First-principles data

- manganese silicon nitride (MnSiN2) (space group No. 33), applied [100]–[001] shear of +4.5%: PBE+U max. atomic spin moment ms 4.459 Bohr magnetons
- MnCdSeTe (space group No. 156), lattice fixed to that of CdZnSeTe: PBE max. atomic spin moment ms 4.234 Bohr magnetons
- MnBaSb2 (space group No. 139), pressure: 8 GPa: r2SCAN max. atomic spin moment ms 3.995 Bohr magnetons; vs measured: MnBaSb2 (I4/mmm): ordered moment 3.95 μB (for Mn, at 4 K, by neutron diffraction, on a single crystal)
- V6NaK2O13 (space group No. 12): PBE+U max. atomic spin moment ms 1.460 Bohr magnetons
- CrRbGeO4 (space group No. 173): r2SCAN max. atomic spin moment ms 2.750 Bohr magnetons
- PbCo6Y12 (space group No. 204): PBE max. atomic spin moment ms 0.000 Bohr magnetons
- Cd2MnZnTe4 (space group Cm), +3% uniaxial strain along [100]: rSCAN max. atomic spin moment ms 4.274 Bohr magnetons
- sodium chromium oxide (NaCrO2) (space group No. 12), pressure: 12 GPa: PBEsol max. atomic spin moment ms 2.613 Bohr magnetons
- FeNaKF4 (space group No. 107), pressure: 6 GPa: PBEsol max. atomic spin moment ms 3.213 Bohr magnetons
- MnCaSSe (space group No. 8), [100] axis strained uniaxially by +1.6%: PBE max. atomic spin moment ms 4.650 Bohr magnetons
- HfVS4, sheet, -1.6% uniaxial strain in its plane, at right angles to a shortest lattice vector: HSE06 max. atomic spin moment ms 1.148 Bohr magnetons
- W5Re12Mn12 (space group R3m): PBE max. atomic spin moment ms 1.490 Bohr magnetons
- MnCoNa2F7 (space group No. 74): r2SCAN max. atomic spin moment ms 3.820 Bohr magnetons
- MnCaF4 (space group No. 140): PBEsol max. atomic spin moment ms 4.138 Bohr magnetons
- EuMgF4 (space group Cmcm): PBE+U max. atomic spin moment ms 6.740 Bohr magnetons
- Li2VSe2 (space group P-4m2): HSEsol max. atomic spin moment ms 2.602 Bohr magnetons
- manganese dichloride (MnCl2) (space group No. 12), [100] axis strained uniaxially by +2%: rev-vdW-DF2 max. atomic spin moment ms 4.405 Bohr magnetons, strain energy per atom 1.195 meV per atom, σ_uniaxial (tensile > 0) 0.985 GPa
- V3CdO7 (space group No. 148): r2SCAN max. atomic spin moment ms 0.950 Bohr magnetons
- Cr2O3 (space group R-3c), -2% biaxial strain in the (10-10) plane: WC max. atomic spin moment ms 2.615 Bohr magnetons; vs measured: unstrained Cr2O3 (R-3c): ordered moment 2.76 μB (for Cr, extrapolated to 0 K)
- SnGeRhVTe6, two-dimensional (2D) nanosheet: optB86b-vdW max. atomic spin moment ms 1.904 Bohr magnetons
- YFe4Al8 (space group I4/mmm): PBE max. atomic spin moment ms 1.470 Bohr magnetons
- Ni2ScLiO4 (space group No. 129): PBE+U max. atomic spin moment ms 1.720 Bohr magnetons
- Mn2ZrTiO6 (space group R3), +1.5% biaxial strain in the (0001) plane, other dimensions held: LAK max. atomic spin moment ms 4.455 Bohr magnetons
- Ta3Fe5B2 (space group P4/mbm): PBE max. atomic spin moment ms 0.340 Bohr magnetons
- GdRe2B2 (space group Fddd): PBE+U max. atomic spin moment ms 6.900 Bohr magnetons
- Zn3CuO4 (space group No. 12), biaxial ε∥ = -1.5%, (001) plane: r2SCAN max. atomic spin moment ms 0.647 Bohr magnetons
- CoCs2SiO4 (space group No. 36), (001)-layered antiferromagnetic order: PBEsol max. atomic spin moment ms 2.436 Bohr magnetons, energy relative to the ferromagnetically initialized state -5.16 meV per Co atom
- Na3Co3TeO8 (space group C2/m): PBE+U max. atomic spin moment ms 3.020 Bohr magnetons
- Ti6FeLi5O16 (space group No. 6): r2SCAN max. atomic spin moment ms 4.040 Bohr magnetons
- ferric antimonate (FeSbO4) (space group No. 22), biaxial ε∥ = +1.6%, (100) plane: PBE+U max. atomic spin moment ms 4.225 Bohr magnetons
- Ni5Mn2Ca2F18 (space group No. 2): r2SCAN max. atomic spin moment ms 4.610 Bohr magnetons
- H4FeO2Cl2 (space group No. 12), biaxial ε∥ = +1.5%, (010) plane: HSE06 max. atomic spin moment ms 3.410 Bohr magnetons